compound	space group	experiment	functional	result
BaFeF4	Cmc21	a = 4.24, b = 14.873, c = 5.834 Å (diffraction, on the paper's own axes)	DFT-LDA	lattice parameter a 4.140 angstrom; length of lattice vector b 14.442 angstrom; c-axis lattice parameter 5.637 angstrom
tetragonal LaCoGe<sub>3</sub>	#107	volume = 18.67 Å³/atom (diffraction)	revPBE	cell volume per atom 19 Å³ per atom
orthorhombic cesium hydroxide (CsOH)	#36	-	SCAN	calculated min. direct gap 4.52 eV
hexagonal PbTaSe<sub>2</sub>	#187	-	AM05	magnetic moment per atom 0.0 μ_B/atom